Simulation summary

| crystal | space group | theory | remark | atomic volume [Å³ per atom] | experiment |
|---|---|---|---|---|---|
| ordered MgCd0.5Zn0.5SO | Pm, #6 | DFT-r2SCAN | - | 17.1 | - |
| BiSbO2Br2 | Imma, #74 | r²SCAN+D4 | - | 20.6 | - |
| Sr3As4 | Fdd2, #43 | SevenNet-l3i5 (machine-learned potential) | - | 29.3 | volume 28.30 Å³/atom (diffraction) |
| La2O2Se | P-3m1 | DFT-PBEsol | - | 20.1 | volume 20.44 Å³/atom (diffraction) |
| CaSn2CuO4 | P4mm, #99 | DFT (LDA) | - | 14.2 | - |
| GeTiO3 | R-3, #148 | r²SCAN+rVV10 | - | 13.8 | - |
| Ba2ZrSnO6 | Fm-3m, #225 | rigid-ion Morse (force field) | - | 14.4 | - |
| ordered Mg0.5Zn0.5S | Cm, #8 | DFT-PBEsol | - | 20.9 | - |
| Pd (palladium) | Fm-3m, #225 | DFT-PBE | - | 15.3 | volume 14.71 Å³/atom (diffraction) |
| Cu2ICl | P-4m2 | DFT (LDA) | - | 21.2 | - |
| gallium antimonide-I | - | revPBE | - | 31.4 | - |
| YScSi3N4O3 | Cmm2, #35 | MACE-MPA-0 (machine-learned potential) | - | 11.6 | - |
| Ni2In3 | P-3m1, #164 | DFT-PBEsol | - | 17.3 | volume 17.65 Å³/atom (diffraction) |
| InGaAl3B3N8 | Pm, #6 | PET-OMAD-S (machine-learned potential) | - | 9.2 | - |
| CaCdNi5Zn5 | P3m1 | MACE-MPA-0 (machine-learned potential) | - | 15.0 | - |
| ordered Sn0.75Ge0.25 | P-4m2, #115 | DFT-PBE | - | 33.4 | - |
| BaZnO2 (barium zincate) | P3_121, #152 | DFT-PBEsol | - | 16.8 | volume 17.00 Å³/atom (diffraction) |
| In2GaAs3 | Cm, #8 | SevenNet-l3i5 (machine-learned potential) | - | 27.6 | - |
| NbP2 | C2/m | DFT-PBEsol | - | 15.6 | - |
| InAl2Ga3N6 | Pm, #6 | PET-MAD-S 1.6 (machine-learned potential) | - | 11.7 | - |
| InSb (indium antimonide) | Pmmn, #59 | DFT (LDA) | doubtful | 27.0 | InSb (F-43m): volume 33.98 Å³/atom (diffraction) |
| thiospinel copper cobalt sulfide | - | DFT-r2SCAN | - | 14.9 | volume 15.14 Å³/atom (diffraction) |
| MgCdZn2O4 | Amm2 | DFT-PBEsol | - | 13.4 | - |
| SnGe | P63mc | SevenNet-0 (machine-learned potential) | - | 30.0 | - |